r2SCAN with spin–orbit coupling run on monoclinic SrInF5 (No. 15) finished: valence-band spin-splitting energy = 0.00 meV, VB spin-splitting coefficient α = 0.00 eV Å, energy separation of the spin-split conduction bands = 0.00 meV, linear spin-splitting coefficient of the conduction band = 0.00 eV Å
r2SCAN run on tetragonal CrN (No. 87) finished: bulk modulus = 88 GPa [experiment: CrN (Pnma): bulk modulus 262 GPa (powder, 295 K, synchrotron XRD in a diamond-anvil cell)]
r2SCAN run on rhombohedral Ba3Er4O9 (No. 155) finished: average electron effective mass = 0.96 m0
r2SCAN+rVV10 run on tetragonal Cs2PdAuBr6 (No. 139) finished: EFG tensor eigenvalue V_zz for Cs = 0.67 ×10²¹ V/m², asymmetry parameter of the electric field gradient at Cs = 0.00, Cs quadrupolar coupling magnitude = 0.055 MHz, position of the highest-frequency peak in the cesium NQR spectrum = 0.012 MHz
r2SCAN run on tetragonal Ir2AgZn9 (No. 123) finished: volume-normalized absorption cross section of a small nanosphere in water (400–700 nm) = 21 μm²/μm³, volume-normalized absorption cross section of a small nanosphere in water (700–1350 nm) = 2.9 μm²/μm³
r2SCAN run on tetragonal Nb2Co2Al (No. 127) finished: product of resistivity and electron mean free path along the least favourable axis = 22.6 ×10⁻¹⁶ Ω m²
r2SCAN run on hexagonal Sc3Mg3PtAu2 (No. 189) finished: Bader volume averaged over Sc sites = 12.5 Å^3, Bader volume averaged over Mg sites = 6.5 Å^3, Bader volume averaged over Pt sites = 43.5 Å^3, Bader volume averaged over Au sites = 38.6 Å^3
r2SCAN run on orthorhombic Pd6Au5S (No. 71) finished: bare intraband plasma frequency ħω_p = 3.52 eV, smallest eigenvalue of the unscreened plasma frequency tensor = 2.97 eV, −Re(ε)/Im(ε) at a wavelength of 633 nm = 0.31, opaque-surface solar absorptance α_sol = 39 %, fraction of daylight transmitted by a 10-nm-thick film = 26 %, spectral width of the hyperbolic regime = 0.00 eV
r2SCAN run on orthorhombic AgNiSnS4 (No. 74) finished: D(E_F) = 0.26 per eV per atom
r2SCAN run on monoclinic Hf2Cu (No. 12) finished: ε″ (interband, 3 eV) = 13, ε″ (interband, 5 eV) = 7.9
r2SCAN run on hexagonal IrSn (No. 191) finished: ω_p = 5.67 eV, rms band velocity at the Fermi level = 9.69 ×10⁵ m/s, product of electrical resistivity ρ and carrier mean free path λ = 15.3 ×10⁻¹⁶ Ω m², minimum plasma energy ħω_p = 2.58 eV, largest principal plasma frequency = 9.11 eV, resistivity–mean free path product along the best axis = 6.21 ×10⁻¹⁶ Ω m²
r2SCAN run on tetragonal ScHf3Ir12 (No. 123) finished: reflectivity (450 nm) = 41 %, reflectivity (550 nm) = 52 %, reflectivity (633 nm) = 57 %, reflectivity (650 nm) = 56 %
r2SCAN run on tetragonal SrPd3As (No. 129) finished: Bader volume averaged over Sr sites = 17.8 Å^3, Bader volume averaged over Pd sites = 20.4 Å^3, Bader volume averaged over As sites = 18.8 Å^3
HSE06 run on triclinic C11H13ClN2O5S (No. 2) finished: computed band gap = 3.28 eV
r2SCAN+rVV10 run on tetragonal SrInAlTe4 (No. 125) finished: EFG tensor eigenvalue V_zz for Sr = 2.23 ×10²¹ V/m², asymmetry parameter of the electric field gradient at Sr = 0.00, Sr quadrupolar coupling magnitude = 16.5 MHz, position of the highest-frequency peak in the strontium NQR spectrum = 2.74 MHz, EFG tensor eigenvalue V_zz for In = -3.42 ×10²¹ V/m², asymmetry parameter of the electric field gradient at In = 0.00
r2SCAN run on orthorhombic Sc2Ni2Ga (No. 71) finished: scandium 3d occupation number per atom = 1.8, occupied Sc 3d band centre relative to E_F = -2.12 eV, nickel 3d occupation number per atom = 8.9, occupied Ni 3d band centre relative to E_F = -2.22 eV, gallium 4s occupation number per atom = 1.3, occupied Ga 4s band centre relative to E_F = -7.15 eV
r2SCAN run on tetragonal MgCuGe (No. 129) finished: Cu quadrupolar coupling magnitude = 2.31 MHz, position of the highest-frequency peak in the copper NQR spectrum = 1.16 MHz, EFG tensor eigenvalue V_zz for Ge = -3.69 ×10²¹ V/m², asymmetry parameter of the electric field gradient at Ge = 0.00, Ge quadrupolar coupling magnitude = 17.5 MHz, position of the highest-frequency peak in the germanium NQR spectrum = 2.91 MHz
r2SCAN+rVV10 run on CsScCl2F2 (P4/mmm) finished: EFG tensor eigenvalue V_zz for F = 6.13 ×10²¹ V/m², asymmetry parameter of the electric field gradient at F = 0.02
r2SCAN run on Ta2NiRu (I4/mmm) finished: D(E_F) = 0.63 per eV per atom
r2SCAN run on tetragonal V4Zn (No. 139) finished: bulk modulus = 136 GPa
r2SCAN run on Ta3AlC2 MAX phase finished: bare intraband plasma frequency ħω_p = 1.79 eV, smallest eigenvalue of the unscreened plasma frequency tensor = 1.59 eV, lowest plasmon energy = 22.52 eV, opaque-surface solar absorptance α_sol = 44 %, fraction of daylight transmitted by a 10-nm-thick film = 12 %, spectral width of the hyperbolic regime = 0.00 eV
r2SCAN+U run on trigonal NaAgPuBr6 (No. 163) finished: energy separation between the spin-up and spin-down valence band maxima = 0.06 eV, energy of the other spin channel's band edge above the conduction band minimum = 1.36 eV
r2SCAN+U run on Sr3VSi2O8 (P-3m1) finished: valence-band separation E_v1 − E_v2 within the VBM spin channel = 0.04 eV
r2SCAN+rVV10 run on trigonal KNpPuCl6 (No. 163) finished: magnetic moment = 1.11 μ_B/atom